First-principles data

According to rVV10, CdO (space group Fm-3m) has a formation energy per atom of -1.2 eV per atom. In experiments on CdO (Fm-3m), the formation enthalpy is -61.7 kcal/mol (monteponite, 298 K).

According to SCAN, Cs2AgF4 (space group Cmce) has a formation energy per atom of -2.3 eV per atom.

According to PBE+D3, Sr2YbNbO6 (space group P21/c) has a lattice constant a of 5.790 Å, a length of lattice vector b of 5.845 Å, a unit cell dimension c of 10.016 Å and an interaxial angle β of 125.09 degrees. Measurements on it find a = 5.79, b = 5.817 Å (295 K, neutron powder diffraction, on the paper's own axes).

At the vdW-DF-cx level, alunite (KAl3(SO4)2(OH)6) shows a stiffness matrix element C33 of 70.7 GPa, a stiffness matrix element C44 of 46.1 GPa and a stiffness matrix element C66 of 69.6 GPa.

According to HISS, CsYCdSe3 (space group Cmcm) (structure from r2SCAN with the rVV10 vdW correction) has a calculated E_gap of 3.5 eV. In experiments on it, the optical gap is 2.54 eV (for light along the 11.1 Å axis, at an unstated temperature, by optical absorption, on a single crystal).

According to optB86b-vdW, Nb2SnC MAX phase has a compression modulus of 169 GPa. Experimentally, Nb2SnC (P63/mmc) has a bulk modulus of 180 GPa (MAX phase).

According to RPBE, niter (KNO3) has a volume per atom of 19 Å³ per atom. Experiment gives it a volume of 15.96 Å³/atom (298 K, diffraction).

At the HSEsol level, Zr5Pb3 (space group P6_3/mcm) shows a lattice constant a of 8.522 Å and a unit cell dimension c of 5.790 Å. In the lab, it shows a = 8.529, c = 5.864 Å (D8_8).

According to optB88-vdW, ErVO4 (space group I41/amd) has a formation energy per atom of -3.3 eV per atom.

At the BEEF-vdW level, NiSO4·H2O (space group C2/c) shows a volume per atom of 10 Å³ per atom. Experimentally, it has a volume of 9.52 Å³/atom (273 K, diffraction).

According to revPBE, delafossite LaCuO2 has a formation energy per atom of -2.2 eV per atom.

At the PBE0 level, tausonite (SrTiO3) (remark: the highest polar mode's) shows a zone-center TO phonon frequency of 537 cm^-1.